Calculations on CuFe4VO8 in C2/m with r²SCAN+U yield a V/N of 10.6 Å³/atom.
With r²SCAN+U, we obtain for Mn4Al5Cr3O16 in Pm a maximum local magnetic moment of 4.14 μB, a μ0M of 0.28 T and an energy advantage of parallel spin alignment over the best alternative arrangement of -37 meV per magnetic atom.
With r²SCAN+rVV10, we obtain for BaSb in P-6m2 a crystal density of 5.03 g/cm³, a formation energy with respect to competing phases of 24 meV atom⁻¹ and a cohesion energy of 3.71 eV atom⁻¹.
Calculations on MgBe2N2 in P-3m1 with HSEsol yield an E_f of -1.22 eV atom⁻¹.
Calculations on orthorhombic NiGe with r²SCAN yield an elastic shear modulus of 71 GPa and a Young's modulus (Y) of 184 GPa.
With r²SCAN, we obtain for double perovskite Sr2CrTaO6 an O2 release energy of 9.41 eV per molecule and a weight fraction released as O2 in the first step of 4.8 %.
Calculations on Ni3Bi2S2 in Cmcm (non-spin-polarized) with r²SCAN yield a V/N of 18.4 Å³/atom. When Ni3Bi2S2 (C2/m) is measured, the volume is 18.28 Å³/atom (diffraction).
With r²SCAN, we obtain for Sr2CoRuO6 in C2/m a V/N of 11.9 Å³/atom.
With r²SCAN, we obtain for RbLi6OsO6 in R-3m a maximum local magnetic moment of 1.47 μB, a μ0M of 0.00 T and an energy advantage of parallel spin alignment over the best alternative arrangement of -10 meV per magnetic atom.
With HSE06, we obtain for CsKPtP2 in Pmma a computed bandgap energy of 1.40 eV.
With r²SCAN, we obtain for Sc2Pd2In in P4/mbm a crystal density of 7.31 g/cm³, a formation energy with respect to competing phases of -16 meV atom⁻¹, a cohesion energy of 4.60 eV atom⁻¹ and a N(EF) of 0.43 per eV per atom.
Calculations on ZrCoAl in Cmcm with r²SCAN yield a V/N of 15.5 Å³/atom.
Calculations on Mn3(BO3)2 in R32 with r²SCAN+U yield a crystal density of 4.09 g/cm³ and a formation energy with respect to competing phases of 55 meV atom⁻¹. In the lab, Mn3(BO3)2 (jimboite, Pnnm) shows a density of 4.09 g/cm³ (calculated from cell, X-ray).
Calculations on Li8Sb2O9 in P-1 with r²SCAN yield a V/N of 9.4 Å³/atom.
With r²SCAN+U, we obtain for CrGeO4 in Cmmm an E_f of -1.96 eV atom⁻¹.
Calculations on CePoO4 in P4/mmm with r²SCAN yield an E_f of -2.36 eV atom⁻¹.